First-principles data

monoclinic Cu2NiSnO4 (#10), ↑↓↑↓ spin order; HSEsol; magnetic moment per atom 0.00 μB/atom
MgZn2-type PuOs2; LDA; magnetic moment per atom 1.45 μB/atom
tetragonal K2MoOCl5 (potassium oxopentachloromolybdate(V)) (#107); r2SCAN; magnetic moment per atom 0.11 μB/atom
monoclinic CoSb2MnO6 (#15); PBE+U; magnetic moment per atom 0.60 μB/atom
tetragonal Mn6ZnSnN2 (#123), uniaxial strain ∥ [100]: +3%; PBEsol; magnetic moment per atom 0.63 μB/atom
monoclinic FeNi2Se4 (#12), FM configuration; LDA; magnetic moment per atom 0.06 μB/atom
trigonal TiW2CrCo8 (#156); r2SCAN; magnetic moment per atom 1.41 μB/atom
tetragonal Cd4MnPd5 (#123), collinear AFM, moments changing sign from one (110) plane to the next; r2SCAN; magnetic moment per atom 0.00 μB/atom
Fe5PtPd4 (Cmmm); LDA; magnetic moment per atom 1.62 μB/atom
tetragonal Mn5Ga2Ge (#119), under biaxial strain of +2% in the (001) plane, other dimensions fixed; HSE06 (remark: not the ground state); magnetic moment per atom 0.00 μB/atom
monoclinic FeCd2SeTe2 (#12); HSE06; magnetic moment per atom 0.14 μB/atom
C15 PuAl2; PBEsol (remark: not the ground state); magnetic moment per atom 1.83 μB/atom
monoclinic Mn3Cd11 (#12); PBEsol; magnetic moment per atom 0.77 μB/atom
Ba2YFe3O8 (P4/mmm), -1.5% biaxial strain in the (100) plane; PBEsol; magnetic moment per atom 0.75 μB/atom
orthorhombic NdNiAl2 (#63); mBEEF; magnetic moment per atom 0.92 μB/atom
tetragonal Sr3Cu2Fe2O5S2 (#139), -1% equibiaxial strain in (001); PBEsol; magnetic moment per atom 0.51 μB/atom
trigonal V2Re2S3Te5 (#156); r2SCAN+rVV10 (remark: doubtful); magnetic moment per atom 0.24 μB/atom
orthorhombic Co3Cu (#59); LDA; magnetic moment per atom 1.20 μB/atom
rhombohedral OsTlBr6 (#166), uniaxial strain ∥ [11-20]: +0.75%; PBEsol; magnetic moment per atom 0.00 μB/atom
cubic Ba2FePtO6 (#225), under biaxial strain of +1.6% in the (110) plane, other dimensions fixed; HSE06; magnetic moment per atom 0.60 μB/atom
orthorhombic Sc3Mn2PtGe3 (#38), FM; r2SCAN; magnetic moment per atom 0.84 μB/atom
cubic Mn2CoIn (#216), +2.4% equibiaxial strain in (001); PBEsol (remark: doubtful); magnetic moment per atom 0.44 μB/atom; vs experimental value: unstrained Mn2CoIn (F-43m): saturation moment per atom 0.475 μB (polycrystal, 5 K, SQUID)
orthorhombic MnPb4 (#69), under biaxial strain of +2% in the (001) plane, other dimensions fixed; PBEsol (remark: not the ground state); magnetic moment per atom 0.00 μB/atom
hexagonal FeTiAs (#189); rSCAN (remark: doubtful: it relaxed to a cell whose proportions differ from the given one's by over 8%); magnetic moment per atom 0.71 μB/atom
Mn3NbIn8 (P3m1), at 10 GPa; SOGGA; magnetic moment per atom 0.91 μB/atom
tetragonal U2N2Te (#139); BEEF-vdW; magnetic moment per atom 0.80 μB/atom
V4CrCo3 (P4/mmm), +2% biaxial strain in the (001) plane, other dimensions held; PBEsol; magnetic moment per atom 0.59 μB/atom
monoclinic Ba2ULi2S5 (#12); PBEsol; magnetic moment per atom 0.20 μB/atom
hexagonal Fe6InSi (#187); WC; magnetic moment per atom 1.61 μB/atom
UAu2B2C (I4/mmm); PBEsol+SOC; magnetic moment per atom 0.00 μB/atom
monoclinic VOCl2 (vanadyl dichloride) (#12); LDA; magnetic moment per atom 0.25 μB/atom
tetragonal UPO (#129); AM05+U+SOC; magnetic moment per atom 0.57 μB/atom